Simulation summary

Calculations on a sheet of TaSSe with r2SCAN yield a computed band gap of 0.00 eV. Calculations on Mo4AlGeC2 (P-6m2, No. 187) (-2.4% biaxial strain in the (10-10) plane) with HSEsol yield a computed band gap of 0.00 eV. Calculations on Ag2CdSnSe2Te2 (C2, No. 5) with r²SCANh yield a computed band gap of 0.68 eV. With HSE06, we obtain for BAl4PSb4 (R3m, No. 160) (remark: doubtful) a computed band gap of 0.40 eV. With HSE06, we obtain for 2H β-CuCNS (+3.38% shear strain between [0001] and [11-20]) a computed band gap of 3.50 eV. As measured, unstrained CuCNS (P63mc) has a band gap of 3.6 eV. With vdW-DF3-opt2, we obtain for Sc4AsS4 (C2/m) (+4.5% uniaxial strain along [100]) a computed band gap of 0.00 eV. With HSE06, we obtain for MgGaAlSe2TeS (P1, No. 1) (P1 order with 50% unlike pairs) a computed band gap of 2.58 eV. With vdW-DF3-opt2, we obtain for L10 NbIr (-2.4% biaxial strain in the (100) plane, other dimensions held) a computed band gap of 0.00 eV. In experiments on unstrained NbIr (phase not stated), the band gap is 0 eV (a metal, no gap). With HSE06, we obtain for CuIn5 (P4/mmm, No. 123) a computed band gap of 0.00 eV. With r²SCANh, we obtain for SO3 (Cmcm) a computed band gap of 5.13 eV. Calculations on Sn2ZrSe4Te2 (P-3m1, No. 164) with r2SCAN yield a computed band gap of 0.00 eV. Calculations on C20H28Br2O4 (P2_1/c, No. 14) (at 2 GPa) with HSEsol yield a computed band gap of 4.82 eV. With HSE06, we obtain for Ba2MnMoO6 (P4/mmm, No. 123) a computed band gap of 0.00 eV. Calculations on Ti5Al3 (Cmmm, No. 65) with HISS+SOC yield a computed band gap of 0.00 eV. With TPSS, we obtain for TaRh3Co3Al (Amm2, No. 38) (+1.5% shear strain between [001] and [010]) a computed band gap of 0.00 eV. Calculations on calcium tetraborate (Cmcm, No. 63) with HSE06 yield a computed band gap of 8.61 eV.